Computed values

With r2SCAN, we obtain for trigonal TiSi2C3 (P3m1, No. 156) (at 5 GPa) a relative change in volume ΔV/V_0 of -2.340 %.
Calculations on Pd5Pb7 (I4mm) with PBEsol (remark: without LO-TO splitting) yield a top zone-centre optical mode of 159 cm^-1.
Calculations on tetragonal Al5P4Sb (I-4, No. 82) (-1.5% biaxial strain in the (001) plane) with LDA yield a calculated smallest direct gap of 1.469 eV.
With r2SCAN, we obtain for tetragonal indium yttrium aluminum nitride (InY2AlN4) (I-4, No. 82) a formation energy from the elements of -1.18 eV atom⁻¹.
Calculations on trigonal In3N2P (P3m1, No. 156) (+2% uniaxial strain along [11-20]) with PBEsol (remark: without LO-TO splitting) yield a top zone-centre optical mode of 529 cm^-1.
In the lab, unstrained SrCuO2 (Cmcm) shows a highest zone-centre phonon of 580 cm⁻¹ (single crystal, polarized far-infrared reflectivity fit). Calculations on infinite-layer SrCuO2 (+2.25% uniaxial strain along [100]) with HSEsol (remark: without LO-TO splitting) yield a top zone-centre optical mode of 567 cm^-1.
Calculations on rhombohedral calcium zinc tungsten oxide (CaZn2WO6) (R3, No. 146) with MACE-MPA-0+D3(BJ) (machine-learned potential) yield a polycrystalline shear modulus in the Voigt-Reuss-Hill approximation of 57.79 GPa, a Young's modulus (Voigt–Reuss–Hill average) of 151.8 GPa, an elastic tensor component C11 of 236.2 GPa, an elastic tensor component C12 of 110.7 GPa, an elastic tensor component C13 of 86.35 GPa and an elastic tensor component C33 of 190.5 GPa.
With optB88-vdW, we obtain for RaPbSe2 (R-3m) a mean atomic volume of 34.5 Å³/atom.
With PET-OMat-S (machine-learned potential), we obtain for trigonal NbW3CN3 (P3m1, No. 156) a bulk modulus of 344 GPa.
Calculations on SnGeO4 (Cmmm) with r2SCAN yield a mean atomic volume of 10.7 Å³/atom.
With PBEsol, we obtain for rhombohedral yttrium palladium silicide (YPdSi2) (R-3m, No. 166) (on the lattice of YPdGe2) a resistivity ρ at 300 K of 26.6 uOhm cm.
With r2SCAN, we obtain for hexagonal Ca3As2P (P-62m, No. 189) a mean atomic volume of 25.5 Å³/atom.
With LDA, we obtain for Sc2GeTe (P63/mmc) a DOS within ~0.2 eV of E_F of 0.243 states/eV per atom.
Calculations on Ca4TaSbN6 (C2) with LDA (remark: doubtful: it includes the strain energy of another functional's geometry) yield a ΔH_mix relative to Ca2TaN3 (C2/c) and Ca2SbN3 (C2/c) of 35.82 meV/atom.
Calculations on orthorhombic Mg2CdZnTeSe3 (Pmm2, No. 25) with HSE06 yield a formation energy from the elements of -1.02 eV atom⁻¹.
With HSE06, we obtain for Fe2BiSbO8 (Immm) a lowest Γ-point phonon frequency excluding acoustic modes (imaginary reported as negative) of 79.48 cm^-1.
With optPBE-vdW, we obtain for cubic Cr-Pt compound Cr2Pt (Fd-3m, No. 227) a ν_H of 0.360, a longitudinal sound speed in the polycrystalline material of 5.198 km s⁻¹, a transverse wave speed c_T in a polycrystalline solid of 2.429 km s⁻¹ and a Debye temperature derived from elastic moduli of 347.0 K.
With PBEsol, we obtain for trigonal lead tin sulfide (PbSn2S3) (P-3m1, No. 164) a calculated density of 6.146 g/cm³, a mean distance to the closest neighbouring atom of 2.886 Å, a unit cell dimension a of 4.098 Å, a cell length c of 10.05 Å and an average distance from the S site to its 6 nearest neighbors of 2.899 Å.
Calculations on monoclinic cesium lead bromide (Cs2PbBr4) (C2/m, No. 12) (-1% biaxial strain in the (010) plane) with PET-OMat-S (machine-learned potential) yield a mean atomic volume of 42.0 Å³/atom.
With r2SCAN, we obtain for TiNH (F-43m) a calculated band gap E_g of 0.66 eV.
Calculations on tetragonal potassium zinc fluoride (K3Zn2F7) (I4/mmm, No. 139) (+2.4% biaxial strain in the (100) plane, other dimensions held) with r2SCAN yield a mean distance to the closest neighbouring atom of 2.228 Å, a d_min(Zn–first shell) of 2.021 Å and a longest Zn bond length in the first coordination shell of 2.074 Å.
Calculations on MgY2Ag (Fm-3m) with N12 yield a bulk modulus of 50 GPa.
Calculations on Rb3Al2GaBi3H3 (R3) (+2% uniaxial strain along [1-100]) with r2SCAN yield an E_strain of 1.647 meV/atom and a σ (uniaxial, tension positive) of 0.934 GPa.
Calculations on tetragonal Mo-Ru compound Mo2Ru3 (I4/mmm, No. 139) with r2SCAN yield a ρ × λ parallel to the c axis of 11.14 10⁻¹⁶ Ω m².
Calculations on monoclinic Au2CdSiSeS2Te (Cm, No. 8) with LDA (remark: doubtful: it relaxed to a cell whose proportions differ from the given one's by over 8%) yield a ΔH_mix relative to Au2CdSiS3Te (Cm) and Au2CdSiSe3Te (Cm) of 2.520 meV/atom.
With r2SCAN, we obtain for trigonal VWSi2C4 (P3m1, No. 156) (on the lattice of NbWSi2C4) a lowest Γ-point phonon frequency excluding acoustic modes (imaginary reported as negative) of 97.42 cm^-1.
Calculations on rhombohedral titanium indium nitride (Ti2In2N) (R-3m, No. 166) with MACE-MPA-0 (machine-learned potential) yield a polycrystalline shear modulus in the Voigt-Reuss-Hill approximation of 56.32 GPa, a Young's modulus (Voigt–Reuss–Hill average) of 146.2 GPa, an elastic tensor component C11 of 210.6 GPa, an elastic tensor component C12 of 82.47 GPa, an elastic tensor component C13 of 58.77 GPa and an elastic tensor component C33 of 267.7 GPa.
As measured, unstrained NiSi2 (Fm-3m) has a plasma energy of 4.6 eV (Drude fit to optical constants). Calculations on CaF2-type nickel disilicide (+2% uniaxial strain along [110]) with r2SCAN yield a DOS within ~0.2 eV of E_F of 0.272 states/eV per atom, a mean carrier speed at the Fermi energy of 6.594 10⁵ m/s, a polarization-averaged intraband plasma energy of 5.340 eV, an orientationally averaged ρλ figure of merit of 13.96 10⁻¹⁶ Ω m², an E_strain of 1.913 meV/atom and a σ (uniaxial, tension positive) of 2.954 GPa.
Calculations on hexagonal TiSeTe (P6_3mc, No. 186) (on the lattice of ZrSeTe) with r²SCAN+D3(BJ) yield a lowest Γ-point phonon frequency excluding acoustic modes (imaginary reported as negative) of 11.19 cm^-1.
With r2SCAN, we obtain for rhombohedral InGa5B2Sb8 (R3m, No. 160) (-3% uniaxial strain along [11-20]) an average lateral strain of 0.673 %.
With MACE-MPA-0 (machine-learned potential), we obtain for monoclinic silver calcium chloride (Ag2CaCl4) (C2/m, No. 12) a polycrystalline shear modulus in the Voigt-Reuss-Hill approximation of 7.74 GPa, a Young's modulus (Voigt–Reuss–Hill average) of 20.10 GPa, a ν_H of 0.298, a longitudinal sound speed in the polycrystalline material of 2.806 km s⁻¹, a transverse wave speed c_T in a polycrystalline solid of 1.504 km s⁻¹ and a Debye temperature derived from elastic moduli of 165.6 K.
With HSE06, we obtain for rhombohedral nickel metasilicate (R3c, No. 161) a total magnetic moment per atom of 0.40 Bohr magnetons per atom.